First-principles data

Calculations on the (100) surface of SiGeO4 in P21 (13.0 Å film) with r²SCAN yield an avg. NN distance rNN of 1.625 Å, a distance between the top and bottom atomic planes of the slab of 10.86 Å and a minimum distance between any two atoms of 1.561 Å.
Calculations on a neutral oxygen-site vacancy (site 2 of 2) in SiO₂ in Fddd (36-atom cell) with GGA-PBEsol yield a computed widest band gap in the vicinity of the Fermi level of 5.239 eV and a computed energy separation between the highest filled and lowest empty states of 5.239 eV. In experiments on SiO2 (P3221), the optical gap is 8.5 eV (the onset of absorption, not the exciton's peak, at 80 K, by optical absorption, on a single crystal).
With r²SCAN, we obtain for a neutral oxygen-site vacancy (next to 3 Al and 1 Zn) in Al₄ZnCdO₈ in F4̄3m (28-atom cell, from the pure elements) a formation enthalpy of 6.37 eV.
With GGA-PBEsol, we obtain for MgZnO2 in Pmc21 a cell length a of 3.273 Å, a b-axis lattice constant of 5.614 Å, a unit cell dimension c of 5.161 Å, a mass per unit volume of 4.261 g/cm3, an avg. NN distance rNN of 1.969 Å and a minimum distance between any two atoms of 1.965 Å.
Calculations on TiHfO₄ in I4₁md with GGA-PBE (remark: doubtful: it includes the strain energy of another functional's geometry) yield a ΔHf of -3.28 eV atom⁻¹. In experiments on TiHfO4 (orthorhombic alpha-PbO2 type, disordered, Pbcn), the formation enthalpy is -3.513 eV/atom (powder, 298 K, oxide-melt solution calorimetry with tabulated oxide enthalpies).
Calculations on Mg3ZnO4 in R-3m with GGA-PBE yield a computed E_gap of 3.29 eV.
Calculations on a carbon dopant on a nitrogen site (site 4 of 8) in SiGe₅N₈ in Pm (1 in 16) with GGA-PBEsol yield a cell spin magnetic moment of 1 Bohr magnetons and a largest local magnetic moment (spin contribution) of 0.243 Bohr magnetons.
Calculations on Bi₃V₆Sb in R3m with PET-MAD-S 1.6 (machine-learned potential) yield a largest normal-mode wavenumber at the simulation cell's Brillouin-zone center of 251.9 cm⁻¹ and a mixing energy relative to V₃Sb₂ and V₃Bi₂ in the R3̄m structure of 8.590 meV per atom.
Calculations on Al₂NbTi₃C₂ in P3m1 with GGA-PBE yield a cell length a of 3.069 Å, a unit cell dimension c of 13.85 Å, a mass per unit volume of 4.624 g/cm3, an avg. NN distance rNN of 2.312 Å and a minimum distance between any two atoms of 2.103 Å.
Calculations on a (112̄0) slab of ScInO₃ in R3c (10.9 Å film) with GGA-PBE yield an E_vac − E_VBM of 6.56 eV.
Calculations on B2 TiZn in Pm-3m with GGA-PBEsol yield a cell length a of 3.098 Å, a mass per unit volume of 6.322 g/cm3, an avg. NN distance rNN of 2.683 Å and a minimum distance between any two atoms of 2.683 Å. Measurements on it find a = 3.146 Å (B2 (CsCl type)).
Calculations on In5P3As2 in I-4m2 with WC (remark: doubtful: it includes the strain energy of another functional's geometry) yield a ΔHf of -0.20 eV atom⁻¹.
Calculations on K3NaH4 in Pm-3m with GGA-PBE yield a mean atomic volume of 20.8 Å³ per atom.
With PBE+D3(BJ), we obtain for Sn₂CuAg₅ in Pm an average DOS within approximately ±0.4 eV of the Fermi level of 0.267 states/eV per atom.
With MACE-MPA-0 (machine-learned potential), we obtain for ZrHfSr₂S₄O₂ in C2/m a ΔHf of -2.29 eV atom⁻¹.
Calculations on Ba₆SiGeO₁₀ in I4̄2m with GGA-PBE (remark: doubtful: it includes the strain energy of another functional's geometry) yield a mixing energy relative to Ba₃SiO₅ and Ba₃GeO₅ in the I4/mcm structure of 2.487 meV per atom.
Calculations on Ga2AlAs3 in I-4m2 with GGA-PBE yield a computed lowest direct bandgap of 0.627 eV.
Calculations on a neutral zinc-on-antimony antisite defect (site 3 of 4) in HgZnFe₂Sb₄ in P3̄m1 (48-atom cell, from the pure elements) with MACE-MPA-0 (machine-learned potential) yield a formation enthalpy of 0.52 eV.
With RPBE, we obtain for ScLi₆Na in R3̄m an average DOS within approximately ±0.2 eV of the Fermi level of 0.802 states/eV per atom.
With GGA-PBEsol, we obtain for a germanium dopant on an antimony site in Al₂Ga₄As₅Sb in Pm (1 in 4) a cell length a of 7.028 Å, a b-axis lattice constant of 4.021 Å, a unit cell dimension c of 9.962 Å, an avg. dopant–NN distance (4 neighbors) of 2.430 Å and a relative change in mean atomic volume of -1.019 %.
With PBE+D3(BJ), we obtain for a (001) slab of RbSO₂F in P2₁/m (20.4 Å film) an electron affinity of 2.21 eV.
With GGA-PBEsol, we obtain for Bi₅AlGa₄ in Imm2 a lowest optical phonon frequency at Γ (imaginary shown as negative) of 30.74 cm⁻¹.
Calculations on a (112̄0) slab of Ge₃C in P3m1 (5.4 Å film) with GGA-PBEsol yield a surface formation energy of 0.54 J m-2.
With SCAN, we obtain for α-TiNI (remark: doubtful: it includes the strain energy of another functional's geometry) a ΔHf of -1.46 eV atom⁻¹.